{"compound": "KAu", "space_group": "Fm-3m", "method": "r2SCAN", "density [g/cm³]": 5.32, "cohesive energy [eV/atom]": 2.38}
{"compound": "Ta4PtC3", "space_group": "P63/mmc", "method": "PBEsol", "theoretical band gap [eV]": 0.00}
{"compound": "Zn2In2S5", "space_group": "P21/c", "system": "no spin", "method": "r2SCAN+rVV10", "volume [Å³ per atom]": 22.1, "observed": "Zn2In2S5 (R3m): volume = 22.00 Å³/atom (diffraction)"}
{"compound": "K2SrSi4", "space_group": "Ima2, #46", "method": "r2SCAN", "density [g/cm³]": 2.27, "energy above competing phases [meV/atom]": 84, "cohesive energy [eV/atom]": 3.35}
{"compound": "Y2VMoO6", "space_group": "P21/c, #14", "method": "r2SCAN+U", "shear modulus [GPa]": 63, "Young's modulus [GPa]": 169}
{"compound": "Y2Si", "space_group": "Pnma", "method": "r2SCAN", "volume [Å³ per atom]": 25.5}
{"compound": "CaCu4O3", "space_group": "P-1, #2", "method": "r2SCAN", "net magnetic moment [μB per atom]": 0.00}
{"compound": "Li2Fe3N3", "space_group": "P1", "method": "r2SCAN", "largest atomic moment [μB]": 3.13, "magnetisation [T]": 0.00, "lead of parallel spins over the best other order [meV per magnetic atom]": -331}
{"compound": "LaRhO3", "space_group": "Pnma, #62", "system": "species: H2O", "method": "r2SCAN+rVV10", "energy given off on taking up H2O [eV per molecule]": 0.95, "mass that the first step takes up as H2O [%]": 12.4}
{"compound": "Li2Ti2Te3", "space_group": "P63/mmc, #194", "method": "r2SCAN", "shear modulus [GPa]": 24, "Young's modulus [GPa]": 61}
{"compound": "Fe2Au5As3", "space_group": "P21", "method": "r2SCAN+rVV10", "net magnetic moment [μB per atom]": 0.00}
{"compound": "ordered Ga0.8Al0.2As", "space_group": "R3m, #160", "method": "HSE06, with r2SCAN's spin-orbit correction", "theoretical band gap in the cell [eV]": 1.41, "observed": "Ga0.8Al0.2As (alloy, F-43m): band gap = 1.7 eV (film, host layers of quantum well solar cell)"}
{"compound": "Zr2AlSb2", "space_group": "Immm, #71", "method": "r2SCAN+rVV10", "net magnetic moment [μB per atom]": 0.00}
{"compound": "Y2PaC2", "space_group": "P-3m1, #164", "method": "r2SCAN", "formation energy [eV per atom]": -0.49}
{"compound": "Mn3CoP3", "space_group": "Cmc21, #36", "method": "r2SCAN+rVV10", "volume [Å³ per atom]": 13.2}
{"compound": "HfMn4P2", "space_group": "P42/mnm, #136", "system": "double counting: fixed, bands: r2scan, kelvin: 600", "method": "r2SCAN+DMFT at 600 K with a fixed double counting, paramagnetic", "paramagnet's gap by DMFT [eV]": 0.0, "paramagnet's largest lasting local moment along one axis by DMFT [μB]": 0.60, "largest instantaneous local moment along one axis by DMFT [μB]": 2.07}
{"compound": "GeSi2O6", "space_group": "C2/c, #15", "method": "r2SCAN", "density [g/cm³]": 3.24, "energy above competing phases [meV/atom]": 32, "cohesive energy [eV/atom]": 5.95}
{"compound": "Co4Rh5Be3", "space_group": "P4/mmm, #123", "method": "PBEsol", "formation energy [eV per atom]": -0.24}
{"compound": "NaMnCuAsTe", "space_group": "P3m1, #156", "method": "r2SCAN", "net magnetic moment [μB per atom]": 0.82}
{"compound": "VO(AsO4)", "space_group": "Cc", "method": "r2SCAN", "bulk modulus [GPa]": 26}
{"compound": "SrLa3Ni2O8", "space_group": "Amm2, #38", "method": "r2SCAN+U", "formation energy [eV per atom]": -2.87}
{"compound": "LaHfSbO6", "space_group": "P21/c, #14", "method": "r2SCAN+rVV10", "density [g/cm³]": 7.42, "energy above competing phases [meV/atom]": -10, "cohesive energy [eV/atom]": 6.48}
{"compound": "tetragonal MnCuAs", "method": "r2SCAN+rVV10", "net magnetic moment [μB per atom]": 0.00}
{"compound": "Ir2FeGa", "space_group": "P4/mcc, #124", "method": "r2SCAN", "largest atomic moment [μB]": 3.39, "magnetisation [T]": 0.00, "size of the spin polarisation at Fermi level [%]": 0.00, "lead of parallel spins over the best other order [meV per magnetic atom]": -65}
{"compound": "Fe7Co3Al10", "space_group": "P4/mmm, #123", "system": "(110)-oriented surface", "method": "r2SCAN", "work function [eV]": 4.63}
{"compound": "Zr3MoN6", "space_group": "Ia-3", "method": "r2SCAN", "formation energy [eV per atom]": -1.31}
{"compound": "Mn6Pd7Al5", "space_group": "P-62m", "method": "r2SCAN", "density [g/cm³]": 7.50, "cohesive energy [eV/atom]": 4.23, "states at Fermi level [per eV per atom]": 0.411}
{"compound": "Mn2SiTe4", "space_group": "I-4", "method": "HSE06", "theoretical least direct gap [eV]": 1.98, "theoretical band gap with spin-orbit coupling [eV]": 1.37}
{"compound": "BaV3NS4", "space_group": "Pmmn", "method": "r2SCAN", "density [g/cm³]": 4.23, "energy above competing phases [meV/atom]": 67, "cohesive energy [eV/atom]": 5.11}
{"compound": "Ti6Pt2CN", "space_group": "R-3, #148", "method": "r2SCAN", "volume [Å³ per atom]": 13.9}
{"compound": "Na2CuNiF6", "space_group": "P21/c, #14", "method": "r2SCAN", "largest atomic moment [μB]": 1.69, "magnetisation [T]": 0.00, "lead of parallel spins over the best other order [meV per magnetic atom]": -34}
{"compound": "La14Cr14O39", "space_group": "C2", "system": "(100) surface", "method": "r2SCAN+U", "surface energy [J/m²]": 1.45}